Calculated properties

crystal; symmetry; system; theory; remark; result; measured
Sb2Se2S; No. 166; Si-for-Sb substitution (Si_Sb); a hydrogen-like model (on r²SCAN+rVV10's band mass); a hydrogen-like estimate; "defect's donor level, below the conduction-band bottom 0.00 eV; defect's deepest level, from the nearer band edge 0.00 eV"; -
CoTiO3; R3c; -; r2SCAN; -; "shear modulus 67 GPa; Young's modulus 181 GPa"; -
ScPdZn; Cmcm; -; r2SCAN; -; "shear modulus 46 GPa; Young's modulus 122 GPa"; -
BiY4S2; No. 63; -; r2SCAN; -; energy of formation -1.63 eV/atom; -
Nb3Te4S2; No. 12; -; vdW-DF3-opt2; -; volume 24.1 Å³/atom; -
K3Bi2I6Br3; P-3m1; (20-21) surface; r²SCAN+rVV10; perhaps lowered by a distortion; surface energy 0.15 J/m2; -
Hf16MnBa15O48; No. 107; -; PBEsol; -; "shear modulus 96 GPa; Young's modulus 241 GPa"; -
Au2SrGe2; No. 139; -; LDA; -; volume 20.3 Å³/atom; volume = 21.05 Å³/atom (diffraction)
Ca3CuAg; P21/m; (101) surface; r²SCAN+rVV10; -; surface energy 0.69 J/m2; -
SrAlSiN3; Pmc21; -; r2SCAN; -; energy of formation -1.45 eV/atom; -
TbPt2In; P63/mmc; -; r2SCAN; -; bulk modulus 135 GPa; -
Sr2O2F2; No. 12; -; r²SCAN+rVV10; -; volume 15.3 Å³/atom; -
Sn3Y10Te3; No. 189; -; r2SCAN; -; "surface energy of the lowest termination of the easiest face 0.48 J/m²; work function of the lowest termination of the easiest face 2.92 eV"; -
V3KO7; No. 59; -; r²SCAN+U; -; bulk modulus 34 GPa; -
Zn3Ta3N; No. 227; (100) face; r2SCAN; -; surface energy 2.54 J/m2; -
Bi3Nd4Te; No. 139; (001) face; r2SCAN; on the NdBi side of (001), O next to Nd, H to Bi and Nd; "barrier to splitting gaseous H2O in r2SCAN 0.32 eV; barrier to splitting adsorbed H2O in r2SCAN 1.13 eV; transition-state energy for splitting H2O in r2SCAN 0.316 eV; energy of H2O's fragments side by side in r2SCAN -0.15 eV"; -
GaSr2N; No. 63; (150) face; r2SCAN; -; surface energy 0.47 J/m2; -
Li4Ni3Sn(PO4)4; Pm; -; r²SCAN+U+rVV10; -; "shear modulus 43 GPa; Young's modulus 111 GPa"; -
WSr2O5; No. 62; (101) face; r2SCAN; -; ionization energy 5.15 eV; -
Fe3Sc2Si; No. 194; -; r2SCAN; -; "largest atomic moment 2.37 μB; magnetisation 0.00 T; size of the spin polarisation at Fermi level 0.00 %; lead of parallel spins over the best other order -53 meV per magnetic atom"; -
ordered CuIn0.5Al0.5Te1.875S0.125; No. 1; -; r2SCAN; -; bulk modulus 53 GPa; -
NbInSrBaO6; No. 216; -; r2SCAN; -; energy of a vacancy of O in a face 3.01 eV; -
NbGdNaKO5; No. 129; -; r2SCAN; -; "density 4.95 g/cm³; energy above competing phases -7 meV/atom; cohesive energy 5.86 eV/atom"; -
NiBiSe; No. 198; -; r²SCAN, for its lowest face; -; "surface energy 0.49 J/m²; work function 4.39 eV"; -
Ac2CI2; No. 166; spin-restricted; r²SCAN+rVV10; -; "density 6.90 g/cm³; cohesive energy 4.68 eV/atom"; -
LiRu2O6; P42/mnm; (213) surface; r2SCAN; -; work function 6.14 eV; -
Y5Te7; No. 12; -; r²SCAN+rVV10; -; "mean surface energy of the equilibrium shape 0.519 J/m²; share of the equilibrium shape on its main form of face 54 %; flatness of the equilibrium shape 1.09; elongation of the equilibrium shape 1.15; sphericity of the equilibrium shape 0.85; formation energy of a 5 nm particle -1.519 eV per atom"; -
GaZnPS; No. 160; -; r2SCAN; -; "density 4.11 g/cm³; energy above competing phases 25 meV/atom; cohesive energy 3.38 eV/atom"; -
BaMgO2; R-3m; -; r2SCAN; -; volume 14.7 Å³/atom; -
AlSrGeH; No. 156; -; r2SCAN; -; volume 19.4 Å³/atom; -
Eu4Sb2O; No. 139; (001) face; RPBE; -; adsorption energy of N by RPBE 0.93 eV; -
MgS; F-43m; -; r²SCANh; -; theoretical band gap 4.73 eV; -